Q: What does r2SCAN give for the Pd-Ag-Sn compound Pd3Ag2Sn (Cmmm)?
A: The shear modulus is 44.7 GPa, the Young's modulus is 121 GPa, the Poisson ratio is 0.35, the density is 11 g/cm³, the hydrostatic bulk modulus is 135 GPa and the universal anisotropy index is 1.2.

Task: estimate the r2SCAN+rVV10 result for the lithium yttrium protactinium telluride Li3Y2PaTe6 (C2/m).
Answer: nearest neighbours (Li–Te) 3.00 Å, nearest neighbours (Y–Te) 3.08 Å and nearest neighbours (Pa–Te) 3.11 Å

Task: estimate the r2SCAN+rVV10 result for PuSBr (Pmmn).
Answer: quadrupole coupling size (Br) 62.1 MHz and highest NQR line (Br) 31.2 MHz

Q: What does r2SCAN+rVV10 give for C14H10N4 (P-1)?
A: The volume is 9 Å³/atom.
In the lab, C14H10N4 (P-1) shows a volume of 9.92 Å³/atom (296 K, diffraction).